Calculations on trigonal Na2PdC2 [P-3m1] (-1.2% biaxial strain in the (0001) plane) with PBEsol (remark: without LO-TO splitting) yield a maximum zone-center phonon frequency (no LO-TO splitting) of 1847 cm-1. When unstrained Na2PdC2 (P-3m1) is measured, the highest zone-centre phonon is 1862 cm⁻¹ (powder, Raman).

With SevenNet-l3i5 (machine-learned potential), we obtain for germanium (Ge) (remark: without LO-TO splitting) a maximum zone-center phonon frequency (no LO-TO splitting) of 224 cm-1. In the lab, it shows a highest zone-centre phonon of 300.6 cm⁻¹ (diamond, Raman).

With PBE, we obtain for Au2Cu2InSb [I4mm] (remark: doubtful: it includes the strain energy of another functional's geometry) a formation enthalpy of -0.06 eV/atom.

With r²SCAN, we obtain for trigonal ordered Si0.25Ge0.75 [P3m1] (+0.75% biaxial strain in the (0001) plane) a theoretical E_gap of 0.46 eV.